Calculated properties

AM05 gives CdSe (Fm-3m) a mean Fermi velocity of 4.163 10⁵ m/s.
r2SCAN gives Ti₂MnIr (P4/mmm, no. 123) (on the lattice of Ti2MnCo) (remark: doubtful) a mean Fermi velocity of 4.102 10⁵ m/s.
LDA predicts that CaSnBi₂ (P4/mmm, no. 123) (remark: doubtful) has a mean Fermi velocity of 7.665 10⁵ m/s.
LDA predicts that SnBiBr (P3m1, no. 156) has a mean Fermi velocity of 4.096 10⁵ m/s.
PBE gives InGaPBi (P3m1, no. 156) a mean Fermi velocity of 3.706 10⁵ m/s.
WC predicts that full-Heusler Co₂FeAl has a mean Fermi velocity of 6.185 10⁵ m/s and a largest spin moment on one atom of 2.758 μB. Experimentally, CoFe0.5Al0.5 (Pm-3m) has an ordered moment of 2.68 μB (film, 10 nm, for Fe, 300 K, XMCD sum rules).
PBEsol predicts that ordered In₀.₇₅Ga₀.₂₅ (Cmmm, no. 65) (at 4 GPa) (remark: doubtful) has a mean Fermi velocity of 11.13 10⁵ m/s.
r²SCAN+SOC gives Ti2PtCu (P4/mmm) (remark: doubtful) a mean Fermi velocity of 2.534 10⁵ m/s.
optB88-vdW predicts that L12 Au₃Ag (remark: doubtful) has a mean Fermi velocity of 10.09 10⁵ m/s.
PBE predicts that NbInS2 (P-6m2) (remark: doubtful) has a mean Fermi velocity of 4.602 10⁵ m/s.
vdW-DF-C09 predicts that HfZrN2 (P-6m2) (+1.2% uniaxial strain along [0001]) (remark: doubtful) has a mean Fermi velocity of 5.749 10⁵ m/s.
SCAN gives RuPt2Ni (P4/mmm) (-2.4% uniaxial strain along [110]) (remark: doubtful) a mean Fermi velocity of 3.084 10⁵ m/s.